First-principles data

AgSc7B24O48 [No. 5] | PBE0 | calculated band gap: 2.43 eV
orthorhombic SrUO4 | an optimally tuned hybrid with spin-orbit coupling | calculated band gap: 3.96 eV
Y8Ti4Sn3SiO28 [No. 10] | r²SCANh | calculated band gap: 4.35 eV
InAsO3 [No. 160] | hybrid DFT (HSE06) | calculated band gap: 4.22 eV
Sc4Sb3 [I-43d] | DFT (r2SCAN) | calculated band gap: 0.00 eV
Ag2CdSiSe4 [No. 121] | hybrid DFT (HSE06) | calculated band gap: 1.40 eV
Cs7RbPd4I24 [No. 42] | HSEsol | calculated band gap: 1.38 eV
Rb2CuTaSe4 [Fddd] | hybrid DFT (HSE06) | calculated band gap: 2.92 eV
Hf6NiSb2 [No. 189] | r²SCAN+rVV10 | calculated band gap: 0.00 eV
TaAu8 [No. 71], no spin | DFT (r2SCAN) | calculated band gap: 0.00 eV
RuGa2 [No. 70] | evGW0 | calculated band gap: 0.66 eV [experiment: band gap = 0.42 eV (thermal gap)]
KSr2TaO5 [No. 71] | hybrid DFT (HSE06) | calculated band gap: 4.92 eV
Sr2Ru3O8 [No. 12] | DFT (r2SCAN) | calculated band gap: 0.50 eV
ScPdZn [No. 189] | DFT (r2SCAN) | calculated band gap: 0.00 eV
BaCu2SnSe4 [No. 40] | DFT (r2SCAN) | calculated band gap: 0.75 eV [experiment: band gap = 1.72 eV (powder)]
HgGa4Sb4Te [No. 160] | hybrid DFT (HSE06) | calculated band gap: 0.47 eV